Compound, Space group, Case, Theory, Remark, Result, measured
MgHg3RhNi, C2/m, at 4 GPa, PBEsol, -, atomic volume 18.9 Å³/atom, -
3R-MoSe2, R3m, +1.2% biaxial strain in the (0001) plane, r²SCAN+D3(BJ), -, atomic volume 20.8 Å³/atom, -
K3H2F, P-3m1, -, HSE06+BSE, -, binding energy of the lowest Q = 0 exciton 1.343 eV; excitation energy of the lowest-lying bright excitonic state 3.792 eV; RI at 589 nm (incl. excitons) 1.825, -
HfSi3C4, R3m, -, PBEsol, doubtful: the cell is unstable against strain in DFT, elastic stiffness c11 343.4 GPa; elastic stiffness c12 140.7 GPa; elastic stiffness c13 80.68 GPa; elastic stiffness c33 459.8 GPa; elastic stiffness c44 -223.9 GPa, -
CrB2, P63/mmc, -, r²SCAN, -, heat of formation -0.34 eV atom⁻¹, CrB2 (P6/mmm): formation enthalpy = -125.4 kJ/mol (298 K)
Sr2RhZn, R3m, -, HSE06, -, heat of formation -0.39 eV atom⁻¹, -
Ba2Bi3, C2/m, -, PBEsol, -, atomic volume 37.6 Å³/atom, "Ba2Bi3 (Immm): volume = 38.43 Å³/atom (293 K, diffraction)"
In6S2Se2Te5, C2/m, on the lattice of Sb6S2Se2Te5, rVV10, without LO-TO splitting, highest phonon wavenumber at q = 0 (without LO–TO splitting) 244 cm-1, -